SrAlP (space group P4/nmm) was studied in DFT (PBE), where its average volume per atom equals 27.3 Å3/atom. An atomically thin sheet of BSb (+3.6% biaxial strain in its plane) was studied in HSE06 hybrid DFT, where its IP equals 4.91 eV. wurtzite LiBr (space group P63mc) was studied in DFT (PBE) (remark: without LO-TO splitting), where its ω$_{max}$(Γ) equals 331 1/cm. When LiBr (Fm-3m) is measured, the highest zone-centre phonon is 170 cm⁻¹ (film, far-infrared transmission). hexagonal LaCl$_3$ (space group P6$_3$/m) (-0.8% biaxial strain in the (0001) plane) was studied in DFT (PBEsol) (remark: without LO-TO splitting), where its ω$_{max}$(Γ) equals 255 1/cm. Experimentally, unstrained LaCl3 (P63/m) has a highest zone-centre phonon of 217 cm⁻¹ (Raman scattering). Within PBE+U, GdSm$_3$Co$_{14}$C$_6$ (space group P6/mmm) is found to have a ΔE$_f$ of -0.07 eV atom⁻¹. Cd8S5Se3 (space group P3m1) was studied in PBE+D3(BJ), where its m$_e$* equals 0.09 m0. MnP-type NiSi (space group Pnma) (+0.5% uniaxial strain along [010]) was studied in PET-MAD-S 1.6 (machine-learned potential), where its average volume per atom equals 11.9 Å3/atom. As measured, unstrained NiSi (Pnma) has a volume of 12.15 Å³/atom (diffraction). Within r2SCAN meta-GGA, Sn2PbSi (space group R3m) (on the lattice of Sn2GeSi) (remark: doubtful) is found to have a DOS near E$_F$ (about ±0.2 eV) of 0.056 states/eV per atom.